Q: What does PBEsol give for In2AlN3 in Imm2, No. 44 (-2.4% uniaxial strain parallel to [001])?
A: The longest Al–X distance (X = first-shell neighbor) is 1.946 Å and the strain averaged over the two transverse directions is 0.940 %.

Task: estimate the rev-vdW-DF2 result for TaMoTe4 in Pm.
Answer: E_f -0.28 eV/atom

Task: estimate the PBEsol result for aluminum nitride (+1% uniaxial strain parallel to [0001]).
Answer: unit cell dimension a 3.107 Å, cell parameter along the c axis 5.033 Å, density 3.234 g/cm3, average nearest-neighbor distance 1.893 Å, minimum first-shell distance around Al 1.893 Å and longest Al–X distance (X = first-shell neighbor) 1.911 Å
Experiment gives unstrained AlN (hP4, P63mc) a = 3.11 Å. Experiment gives unstrained AlN (hexagonal, P63mc) a density of 3.26 g/cm³ (theoretical).

Q: What does PBE+D3(BJ) give for Cd7SSe6 in Imm2?
A: The hole conductivity effective mass (directional harmonic mean) is 0.193 m_e.

Task: estimate the PBE result for MnCo2 in P-3m1, No. 164.
Answer: Fermi-level density of states 1.664 states/eV per atom and mean Fermi speed 2.747 10⁵ m/s

Task: estimate the EAM (force field) result for Fe2Co3Cu3 in P4mm.
Answer: lowest ω_opt(Γ) (< 0 if imaginary) 126.9 cm⁻¹

Task: estimate the r²SCAN result for indium antimonide (remark: doubtful: so small a gap may close between the k-points).
Answer: theoretical bandgap energy 0.03 eV
In the lab, InSb (F-43m) shows a band gap of 0.17 eV (ZnS type, 298 K).

Task: estimate the SCAN result for YScN2 in R-3m, No. 166.
Answer: hole conductivity effective mass (directional harmonic mean) 0.368 m_e

Task: estimate the WC result for nickel oxide in Fm-3m, No. 225 (+1.2% (001) biaxial strain) (remark: not the ground state; doubtful).
Answer: magnetization M 0.82 μB per atom

Q: What does PBEsol give for copper gallium oxide in R3m, No. 160?
A: The DOS within ~0.2 eV of EF is 0.358 states/eV per atom and the mean Fermi speed is 1.792 10⁵ m/s.

Task: estimate the r²SCAN result for Cu3Al in P4/mmm (-4.5% uniaxial strain along [001]).
Answer: DOS within ~0.2 eV of EF 0.287 states/eV per atom and mean Fermi speed 10.36 10⁵ m/s

Task: estimate the SevenNet-l3i5 (machine-learned potential) result for Ca2MgZn3O6 in R3, No. 146.
Answer: E_f -2.07 eV/atom

Q: What does PET-OMat-S (machine-learned potential) give for gadolinium scandate in Pnma, No. 62 (+3% uniaxial strain parallel to [100])?
A: The energy difference ΔE with respect to the unstrained lattice is 7.745 meV atom⁻¹ and the uniaxial normal stress (compression negative) is 6.560 GPa.

Task: estimate the MACE-MPA-0 (machine-learned potential) result for NiFe in R-3m, No. 166.
Answer: E_f 0.02 eV/atom

Q: What does PBE give for nickel disilicide in Fm-3m, No. 225?
A: The elastic constant C44 is 68.74 GPa.

Task: estimate the PBE result for YZr2Ni3Al3 in Imm2.
Answer: density 5.823 g/cm3, average nearest-neighbor distance 2.601 Å, unit cell dimension a 7.130 Å, cell length b 12.09 Å and cell parameter along the c axis 6.992 Å

Q: What does MACE-MPA-0 (machine-learned potential) give for YTlO3 in R32, No. 155?
A: The E_f is -2.21 eV/atom.

Task: estimate the bond-order (force field) result for ordered Cd0.5Zn0.5Te in P3m1, No. 156 (+0.75% uniaxial strain parallel to [11-20]).
Answer: lowest ω_opt(Γ) (< 0 if imaginary) 61.99 cm⁻¹

Q: What does PBEsol give for Hf2V in P-6m2?
A: The E_f is 0.21 eV/atom.

Q: What does SevenNet-0 (machine-learned potential) give for Ge3Hf3N8 in Cc, No. 9?
A: The E_f is -0.79 eV/atom.

Task: estimate the PW91 result for D022 vanadium trialuminide.
Answer: E_f -0.29 eV/atom
Experimentally, VAl3 (I4/mmm) has a formation enthalpy of -111 kJ/mol (at 298 K, by calorimetry).

Task: estimate the PBEsol result for Cd5SSe4 in R3m (+3% biaxial strain in the (001) plane, other dimensions held).
Answer: hole conductivity effective mass (directional harmonic mean) 0.142 m_e, energy difference ΔE with respect to the unstrained lattice 16.47 meV atom⁻¹ and average in-plane stress (σxx + σyy)/2 (tensile > 0) 3.240 GPa

Q: What does r²SCAN give for E-phase TiNiSi?
A: The DOS within ~0.4 eV of EF is 0.477 states/eV per atom.

Q: What does LDA give for rock-salt tin selenide?
A: The polycrystalline P-wave velocity is 4.069 km s⁻¹, the speed of sound (shear waves, polycrystal) is 2.272 km s⁻¹ and the elastic-constant Debye temperature TD is 252.7 K.
In the lab, SnSe (Pnma) shows a longitudinal speed of sound of 2.73 km/s (ultrasonic pulse echo) and a transverse speed of sound of 1250 m/s, or 1.25 km/s (ultrasonic pulse echo). In the lab, SnSe (orthorhombic distorted rock salt, Pnma) shows a Debye temperature of 188 K (300 K).